Simulation summary

| formula | space group | case | expt. | method | remark | result |
|---|---|---|---|---|---|---|
| NpN | Fm-3m | - | - | GGA-PBEsol | - | stiffness matrix element C12 101.5 GPa; stiffness matrix element C44 60.09 GPa; ν (Hill average) 0.310; longitudinal sound speed in the polycrystalline material 4.557 km/s; transverse elastic wave velocity in the polycrystal 2.392 km/s; θ_D from the mean sound velocity 332.1 K |
| CuCoSe2 | P-4m2 | with the lattice vectors of MnCoSe2 | - | r2SCAN+rVV10 | doubtful: it relaxed to a cell whose proportions differ from the given one's by over 8% | stiffness matrix element C12 -3.42 GPa; stiffness matrix element C13 5.37 GPa; stiffness matrix element C33 12.43 GPa; stiffness matrix element C44 7.14 GPa; largest atomic spin magnetic moment 2.416 μB; ν (Hill average) 0.217 |
| MnZn | P4/mmm | on the lattice of MnAl | unstrained Mn0.50Zn0.50 (alloy, β1, CsCl type, Pm-3m): ordered moment = 3.4 μB (for Mn, canted, total Mn moment, neutron diffraction) | r²SCAN | - | stiffness matrix element C12 -27.61 GPa; stiffness matrix element C13 35.53 GPa; stiffness matrix element C33 80.22 GPa; stiffness matrix element C44 99.74 GPa; largest atomic spin magnetic moment 3.609 μB; ν (Hill average) 0.064 |
| VFeCoGe | P4mm | - | - | r²SCAN | - | stiffness matrix element C12 88.33 GPa; stiffness matrix element C13 116.1 GPa; stiffness matrix element C33 286.3 GPa; stiffness matrix element C44 73.87 GPa; largest atomic spin magnetic moment 1.586 μB; ν (Hill average) 0.284 |
| Heusler Co2FeIn | Fm-3m | - | - | DFT-LDA | - | stiffness matrix element C12 178.8 GPa; stiffness matrix element C44 100.6 GPa; largest atomic spin magnetic moment 2.761 μB; ν (Hill average) 0.349; longitudinal sound speed in the polycrystalline material 5.508 km/s; transverse elastic wave velocity in the polycrystal 2.650 km/s |
| CoPt3 | Pm-3m | - | C44 = 102 GPa (L12 ordered (Cu3Au type), single crystal, 300 K, inelastic neutron scattering), ordered moment = 1.64 μB (Cu3Au type, for Co, atomically ordered) | r²SCAN | - | stiffness matrix element C12 195.3 GPa; stiffness matrix element C44 119.4 GPa; largest atomic spin magnetic moment 2.259 μB; ν (Hill average) 0.323; longitudinal sound speed in the polycrystalline material 4.505 km/s; transverse elastic wave velocity in the polycrystal 2.304 km/s |
| Fe2NiPt | P4/mmm | - | - | r²SCAN | - | stiffness matrix element C12 176.6 GPa; stiffness matrix element C13 157.2 GPa; stiffness matrix element C33 314.1 GPa; stiffness matrix element C44 109.3 GPa; largest atomic spin magnetic moment 3.084 μB; ν (Hill average) 0.319 |
| MnNiSn | F-43m | - | - | r²SCAN | - | stiffness matrix element C12 71.83 GPa; stiffness matrix element C44 45.11 GPa; largest atomic spin magnetic moment 3.889 μB; ν (Hill average) 0.307; longitudinal sound speed in the polycrystalline material 4.653 km/s; transverse elastic wave velocity in the polycrystal 2.456 km/s |